DFT results

* orthorhombic GeTiZr (Ima2): DFT (r2SCAN) bulk resistivity at room temperature 29.6 μΩ·cm
* rhombohedral Ga2LiSc (R-3m): DFT (r2SCAN) bulk resistivity at room temperature 29.2 μΩ·cm
* hexagonal InNi2Sn (P6_3/mmc): hybrid DFT (HSE06) heat of formation -0.22 eV per atom
* Mg4Ta2O9 (P63/m): HSE06+BSE lowest bright exciton energy 5.304 eV, refractive index at 589 nm including excitonic effects 1.989
* rhombohedral Ga2LaZn (R-3m), on the lattice of LaAuGa2: DFT-PBEsol bulk resistivity at room temperature 32.7 μΩ·cm
* cubic Cd3Nb (Pm-3m): hybrid DFT (HSE06) (remark: without LO-TO splitting) maximum zone-center phonon frequency (no LO-TO splitting) 186 cm⁻¹
* cubic perovskite NbO3Sr: DFT (LDA) near-Fermi-level density of states (DOS, window half-width ≈ 0.4 eV) 0.236 states/eV per atom
* Ba3Zn2As4 (C2/m): MACE-MPA-0 (machine-learned potential) atomic volume 28.7 Å^3/atom; vs lab value: volume 28.08 Å³/atom (296 K, diffraction)